Calculated properties

With r²SCAN, we obtain for Pd5Ag (C2/m) (-1% biaxial strain in the (001) plane) an average DOS within approximately ±0.2 eV of the Fermi level of 1.577 states/eV per atom, a strain energy per atom of 2.604 meV atom⁻¹ and an average of the two in-plane principal stresses (tension taken as positive) of -2.947 GPa.
Calculations on CrPb2 (P6222) with LAK yield an average DOS within approximately ±0.2 eV of the Fermi level of 0.506 states/eV per atom, a spin polarisation near the Fermi level of 10.04 % and a maximum site-projected spin moment of 4.168 Bohr magnetons.
With PBEsol, we obtain for MoMn2Al5 (I4/mmm, No. 139) an average DOS within approximately ±0.2 eV of the Fermi level of 0.599 states/eV per atom, a spin polarisation near the Fermi level of -8.47 % and a maximum site-projected spin moment of 2.078 Bohr magnetons.
Calculations on Ni (-1.5% [111] uniaxial strain) with vdW-DF-cx yield an average DOS within approximately ±0.2 eV of the Fermi level of 1.684 states/eV per atom, an average band velocity magnitude at EF of 2.827 10⁵ m/s, a spin polarisation near the Fermi level of -79.78 %, a maximum site-projected spin moment of 0.611 Bohr magnetons, a strain energy per atom of 2.425 meV atom⁻¹ and a uniaxial stress σ (positive in tension) of -4.629 GPa. In experiments on unstrained Ni (Fm-3m), the ordered moment is 0.62 μB (for Ni, neutron scattering).
Calculations on B27-TiB (+1.5% [100] uniaxial strain) with BEEF-vdW yield an average DOS within approximately ±0.2 eV of the Fermi level of 0.511 states/eV per atom, a strain energy per atom of 2.701 meV atom⁻¹ and a uniaxial stress σ (positive in tension) of 5.592 GPa.
Calculations on IrPtNi2Al4 (R-3m) with MS-PBEl yield an average DOS within approximately ±0.2 eV of the Fermi level of 0.418 states/eV per atom.
Calculations on Nb5VCoAu (Pmm2, No. 25) with HSE06 yield an average DOS within approximately ±0.2 eV of the Fermi level of 0.833 states/eV per atom.
Calculations on Ca2Li5Al2 (P4/mmm, No. 123) with rSCAN (remark: doubtful) yield an average DOS within approximately ±0.2 eV of the Fermi level of 0.480 states/eV per atom.
Calculations on Nb3TiC2Ge2 (P3m1, No. 156) with LDA yield an average DOS within approximately ±0.2 eV of the Fermi level of 0.465 states/eV per atom.
With r²SCAN, we obtain for Mn6BGe2 (P-62m, No. 189) (+1.5% [11-20] uniaxial strain) an average DOS within approximately ±0.2 eV of the Fermi level of 0.477 states/eV per atom, a spin polarisation near the Fermi level of -39.98 %, a maximum site-projected spin moment of 3.387 Bohr magnetons, a strain energy per atom of 1.686 meV atom⁻¹ and a uniaxial stress σ (positive in tension) of 2.828 GPa.
With r²SCAN, we obtain for Zr3ReAl3Si2 (P-62m, No. 189) (+3% [0001] uniaxial strain) an average DOS within approximately ±0.2 eV of the Fermi level of 0.506 states/eV per atom, a strain energy per atom of 9.076 meV atom⁻¹ and a uniaxial stress σ (positive in tension) of 5.759 GPa.
With AM05, we obtain for Al (Im-3m, No. 229) (pressure: 10 GPa) an average DOS within approximately ±0.2 eV of the Fermi level of 0.384 states/eV per atom and an average band velocity magnitude at EF of 15.82 10⁵ m/s.
Calculations on MoTiCSi (R3m, No. 160) with r²SCAN yield an average DOS within approximately ±0.2 eV of the Fermi level of 0.736 states/eV per atom and an average band velocity magnitude at EF of 3.534 10⁵ m/s.
Calculations on PdPt2AgO6 (Cmmm) (+0.8% biaxial strain in the (001) plane) with r²SCAN yield an average DOS within approximately ±0.2 eV of the Fermi level of 0.388 states/eV per atom, a strain energy per atom of 1.518 meV atom⁻¹ and an average of the two in-plane principal stresses (tension taken as positive) of 2.765 GPa.
Calculations on Zr5In (Cmmm, No. 65) with PBEsol yield an average DOS within approximately ±0.2 eV of the Fermi level of 1.139 states/eV per atom.
With mTASK, we obtain for Lu6PdIn2 (P-62m) an average DOS within approximately ±0.2 eV of the Fermi level of 0.804 states/eV per atom.
Calculations on ordered GaAs0.4Sb0.6 (R3m, No. 160) (+0.75% (0001) biaxial strain) with PBEsol yield an average DOS within approximately ±0.2 eV of the Fermi level of 0.041 states/eV per atom, a strain energy per atom of 1.029 meV atom⁻¹ and an average of the two in-plane principal stresses (tension taken as positive) of 0.919 GPa.
Calculations on TiRu5Al4 (P4/mmm) (at 5 GPa) with LAK yield an average DOS within approximately ±0.2 eV of the Fermi level of 0.662 states/eV per atom.
Calculations on Ca2Ir3As4 (P4mm, No. 99) (-1.5% [001] uniaxial strain) with r²SCAN yield an average DOS within approximately ±0.2 eV of the Fermi level of 0.351 states/eV per atom, a strain energy per atom of 1.485 meV atom⁻¹ and a uniaxial stress σ (positive in tension) of -1.772 GPa.
Calculations on ZrCo2In (Fm-3m, No. 225) with PBEsol yield an average DOS within approximately ±0.2 eV of the Fermi level of 0.452 states/eV per atom, an average band velocity magnitude at EF of 3.328 10⁵ m/s, a spin polarisation near the Fermi level of 67.03 %, a modulus of rigidity (Hill average) of 78.65 GPa, a Hill-averaged Young's modulus of 204.0 GPa and a C11 of 252.8 GPa.
Calculations on BaMgAl3 (I-4m2, No. 119) with r²SCAN yield an average DOS within approximately ±0.2 eV of the Fermi level of 0.343 states/eV per atom, a modulus of rigidity (Hill average) of 36.15 GPa, a Hill-averaged Young's modulus of 86.76 GPa, a C11 of 83.82 GPa, a C12 of 27.38 GPa and a C13 of 31.02 GPa.
Calculations on Fe7Sn (I4/mmm, No. 139) with MS0 yield an average DOS within approximately ±0.2 eV of the Fermi level of 0.578 states/eV per atom, a spin polarisation near the Fermi level of -25.06 % and a maximum site-projected spin moment of 2.583 Bohr magnetons.
Calculations on 1T''-VTe2 (applied [100]–[010] shear of +1.8%) with r2SCAN+D3(BJ) yield an average DOS within approximately ±0.2 eV of the Fermi level of 0.505 states/eV per atom, a strain energy per atom of 0.801 meV atom⁻¹ and a shear stress τ of 0.587 GPa.
Calculations on D022 TaPd3 (+1.6% [100] uniaxial strain) with WC yield an average DOS within approximately ±0.2 eV of the Fermi level of 0.374 states/eV per atom and an average band velocity magnitude at EF of 5.185 10⁵ m/s.